DFT results

Hf₂ZrGeO₈ (Cm, no. 8) / r2SCAN meta-GGA / volume 13.6 Å³ per atom
ZrO₂ (P4₂/nmc, no. 137) / PET-MAD-S 1.6 (machine-learned potential) / volume 11.3 Å³ per atom [observed: volume 11.16 Å³/atom (diffraction)]